compound	symmetry	case	measured	method	remark	result
hafnium vanadium titanium oxide HfVTi2O8	Cmm2	-	-	GGA-PBE	-	enthalpy of formation -2.90 eV per atom
intermetallic TiNbCo6	P4/mmm	-	-	r2SCAN+rVV10	doubtful: it includes the strain energy of another functional's geometry	enthalpy of formation -0.06 eV per atom
Sc2O3	R3m	+2.4% uniaxial strain along [11-20]	unstrained Sc2O3 (Ia-3): density = 3.86 g/cm³ (calculated theoretical (pore-free) density)	GGA-PBEsol	-	unit-cell edge length a 3.372 Å; c lattice constant 18.13 Å; calculated density 3.778 g/cm^3; ⟨d_NN⟩ 2.038 Å; min. Sc–1NN distance 1.971 Å; d_max from Sc to its first coordination shell 2.280 Å
lanthanum ruthenium titanium oxide La2RuTiO6	Fm-3m	P = 10 GPa	-	DFT-LDA	-	unit-cell edge length a 7.655 Å; calculated density 7.741 g/cm^3; ⟨d_NN⟩ 2.052 Å; min. Ti–1NN distance 1.880 Å; d_max from Ti to its first coordination shell 1.880 Å; relative volume change -3.919 %
gold bismuth aluminum oxide Au2BiAlO4	P-3m1	-	-	vdW-DF-cx	-	electron effective mass m* 0.32 mₑ
ordered TiSi0.75Ge0.25	P2/m	-	-	rev-vdW-DF2	-	enthalpy of formation -0.50 eV per atom
NaCl-type CsCl	-	P = 2 GPa	CsCl (Pm-3m) at ambient pressure: band gap = 8.0 eV	HSE06@PBE	-	calculated smallest direct gap 6.551 eV
VHfSi2	Pmmm	-	-	GGA-PBE	-	bulk modulus K 140 GPa
magnesium aluminum tin oxide MgAl2SnO6	R32	-	-	optB86b-vdW	-	calculated smallest direct gap 1.727 eV
wurtzite GaAs	P63mc	-2.4% biaxial strain in the (0001) plane	unstrained GaAs (F-43m): volume = 22.59 Å³/atom (diffraction)	PBE+D3(BJ)	-	volume 22.3 Å³/atom
SnZrS2Te2	P-6m2	-	-	optB88-vdW	-	calculated band gap E_g 0.00 eV
VSe2	-	sheet, -0.5% uniaxial strain along a shortest lattice vector	-	GGA-PBEsol	not the ground state	⟨d_NN⟩ 2.460 Å; thickness between the outermost atoms 3.173 Å; min. V–1NN distance 2.460 Å; d_max from V to its first coordination shell 2.463 Å; transverse in-plane strain ε_trans 0.074 %
Hg2CuTi-type Ti2CoSi	-	-1% equibiaxial strain in (001)	-	DFT-LDA	-	net magnetization 0.73 μB/atom
MoSeTe	P63mc	-	-	HSE06@PBE	-	calculated band gap E_g 1.08 eV
molybdenum ruthenium platinum silicide MoRuPt4Si6	Pm	-	-	RPBE	-	density of states within about 0.4 eV of the Fermi energy 0.289 states/eV per atom
Si2N2O	Cmc21	-	refractive index = 1.74 (at 589 nm, least principal value)	GGA-PBE	-	softest optical mode frequency at q = 0 (negative if unstable) 174.9 1/cm; average electronic part of the relative permittivity 3.361; directionally averaged long-wavelength refractive index 1.833
barium antimonide BaSb2	P6/mmm	-	-	PBE+D3	without LO-TO splitting	maximum zone-center phonon frequency (no LO-TO splitting) 95 1/cm
barium calcium zirconium oxide BaCaZr2O6	P4/mmm	-	-	r²SCAN	doubtful: it includes the strain energy of another functional's geometry	enthalpy of formation -3.52 eV per atom
zinc-blende AlP	F-43m	-1.5% uniaxial strain along [110]	-	PET-OMat-S (machine-learned potential)	-	softest optical mode frequency at q = 0 (negative if unstable) 428.2 1/cm
niobium molybdenum nitride NbMo3N4	P-6m2	-0.5% equibiaxial strain in (0001)	-	GGA-PBE	-	strain energy E_s 1.149 meV per atom; direction-averaged in-plane stress σ_ip (positive for tension) -3.305 GPa
Ruddlesden-Popper Ca2MnO4	I41/acd	-	-	PBE+U	-	enthalpy of formation -2.77 eV per atom
InGaSSe	-	2D form, in-plane strain: -0.75%, biaxial	-	SevenNet-0 (machine-learned potential)	-	strain energy E_s 0.804 meV per atom; average in-plane stress (tensile positive) -0.548 N/m
TaV2RuCN3	P3m1	-	-	GGA-PBE	-	enthalpy of formation -0.42 eV per atom
tin cadmium oxide SnCdO2	Cm	-	-	r2SCAN+rVV10	-	calculated smallest direct gap 1.790 eV
indium gallium aluminum nitride InGaAl2N4	P-42m	-	-	GGA-PBE	-	volume 12.1 Å³/atom
magnesium arsenide Mg3As2	P-3m1	in the unit cell of Mg3P2	unstrained Mg3As2 (cubic, Ia-3): band gap = 2.6 eV	HSE	-	calculated band gap E_g 1.41 eV
magnesium zinc indium oxide MgZnIn4O8	F-43m	-	-	GGA-PBEsol	doubtful: it includes the strain energy of another functional's geometry	enthalpy of formation -1.75 eV per atom
ordered Hf0.25Zr0.75S2	Amm2	-	-	GGA-PBE	doubtful	hole conductivity effective mass (directional harmonic mean) 0.367 mₑ
HfSiO4	Cmmm	-	HfSiO4 (I41/amd): volume = 10.73 Å³/atom (diffraction)	SCAN	-	volume 10.1 Å³/atom
cubic NbC	-	+2.4% equibiaxial strain in (001)	unstrained NbC (Fm-3m): density = 7.6 g/cm³ (given as specific gravity)	GGA-PBEsol	-	calculated density 7.609 g/cm^3; ⟨d_NN⟩ 2.207 Å; min. Nb–1NN distance 2.207 Å; d_max from Nb to its first coordination shell 2.277 Å; relative change in the (001) interplanar spacing -0.758 %
L12 MgAg3	-	-	-	GGA-PBEsol	-	bulk modulus K 97 GPa
Na4BaS2Br2	P4/mmm	-	-	GGA-PBEsol	-	average electronic part of the relative permittivity 3.284; directionally averaged long-wavelength refractive index 1.812